Calculated properties

rVV10 run on Bi2Sb4SeTe8 (Cm) finished: mean atomic volume = 34.2 Å³/atom
PET-OMAD-S (machine-learned potential) run on Ca4GeSe5 (I4) finished: mean atomic volume = 24.8 Å³/atom
DFT-r2SCAN run on YTaNbGe2 (yttrium tantalum niobium germanide) (F222) finished: mean atomic volume = 19.4 Å³/atom
DFT-PBEsol run on GaInB2As4 (P1) (remark: doubtful: it relaxed to a cell whose proportions differ from the given one's by over 8%) finished: mean atomic volume = 18.7 Å³/atom
DFT-PBEsol run on Mg6Sn5Bi intermetallic (Immm) finished: mean atomic volume = 23.7 Å³/atom
DFT-PBEsol run on Ge2SeTe (Cm) finished: mean atomic volume = 23.9 Å³/atom
DFT-HSE06 run on Sc2Se (scandium selenide) (I4/mmm) finished: mean atomic volume = 19.3 Å³/atom
DFT-PBEsol run on Ba6Se4S (C2/m) finished: mean atomic volume = 37.6 Å³/atom
LAK run on Ba3Sr3Sn2O2 (barium strontium tin oxide) (R-3m) finished: mean atomic volume = 31.0 Å³/atom
MACE-MPA-0 (machine-learned potential) run on Zr3Fe2Au intermetallic (P4/mmm) finished: mean atomic volume = 17.5 Å³/atom
PET-OMAD-S (machine-learned potential) run on RbSrSb (rubidium strontium antimonide) (P4/nmm) finished: mean atomic volume = 44.2 Å³/atom
r2SCAN+D3(BJ) run on Li4H16AsP3C4O12 (P1) finished: mean atomic volume = 9.8 Å³/atom
DFT-r2SCAN run on Sc4Au3Ge (scandium gold germanide) (R-3m) finished: mean atomic volume = 19.3 Å³/atom
DFT-HSE06 run on anatase titania finished: mean atomic volume = 11.3 Å³/atom [observed: volume = 11.36 Å³/atom (diffraction)]
DFT-HSE06 run on MgBeZn2Te4 (Pm) finished: mean atomic volume = 28.3 Å³/atom
MACE-MPA-0 (machine-learned potential) run on In6HgTe4 (P-1) finished: mean atomic volume = 32.8 Å³/atom
DFT-HSE06 run on BaMgLa2O5 (barium magnesium lanthanum oxide) (Immm) finished: mean atomic volume = 15.5 Å³/atom
PET-OMat-S (machine-learned potential) run on Ni2Fe2ZrHf7As4 (Cm) finished: mean atomic volume = 17.4 Å³/atom
DFT (LDA) run on Ba2HfZrS6 (P4mm) finished: mean atomic volume = 23.9 Å³/atom
MEAM (force field) run on CrCo3 (P63/mmc) finished: mean atomic volume = 11.1 Å³/atom
DFT-r2SCAN run on Ta2W3CrN6 (tantalum tungsten chromium nitride) (C2/m) finished: mean atomic volume = 10.0 Å³/atom
r2SCAN+D3(BJ) run on Ti3AlO (Cmcm) finished: mean atomic volume = 13.5 Å³/atom
MACE-MPA-0 (machine-learned potential) run on rhombohedral lead zirconium oxide (R3c) finished: mean atomic volume = 15.1 Å³/atom [observed: PbZrO3 (Pbam): volume = 14.25 Å³/atom (300 K, diffraction)]
DFT-PBEsol run on V2MoFe (Fm-3m) finished: mean atomic volume = 12.6 Å³/atom
SevenNet-l3i5 (machine-learned potential) run on Fe2Ir3 intermetallic (R-3m) finished: mean atomic volume = 12.9 Å³/atom
r2SCANh run on SrB2C2 (I4/mcm) finished: mean atomic volume = 11.8 Å³/atom
MACE-MPA-0 (machine-learned potential) run on Mn2Sr2BaSi4O14 (C2) finished: mean atomic volume = 13.3 Å³/atom [observed: volume = 12.64 Å³/atom (diffraction)]
DFT-r2SCAN run on Rb4TeSSe4 (Cm) finished: mean atomic volume = 35.1 Å³/atom
SevenNet-l3i5 (machine-learned potential) run on GaAl3InIrNd (Fmmm) (remark: not the ground state) finished: mean atomic volume = 19.9 Å³/atom
DFT-HSE06 run on Sr5V4O15 (P-3m1) finished: mean atomic volume = 11.8 Å³/atom
DFT-PBEsol run on Zn2Cu3NiSe8 (zinc copper nickel selenide) (Imm2) finished: mean atomic volume = 19.1 Å³/atom
DFT-HSE06 run on Rb4SSe (R-3m) finished: mean atomic volume = 41.5 Å³/atom